Simulation summary

NiAgCu2 (R-3m), (11-20) surface, 7.9 Å film / PBEsol / magnetization M 0.07 μB/atom
SnFe$_{2}$U$_{2}$(100) (P4/mbm), slab thickness = 3.6 Å / SOGGA (remark: doubtful) / magnetization M 0.64 μB/atom
NiPtCoFe (I$\bar{4}$m2) / HSE06 (remark: doubtful: the cells may be in different spin or electronic states, so their differences needn't come from the stated change) / magnetization M 1.59 μB/atom [lab value: Fe0.25Co0.25Ni0.25Pt0.25 (alloy, Fm-3m): saturation moment per atom 1.456 μB (50 K, isothermal magnetization curve)]
Sc5MnCu4 (P4/mmm), (110) surface, 4.5 Å film / r2SCAN (remark: doubtful) / magnetization M 0.29 μB/atom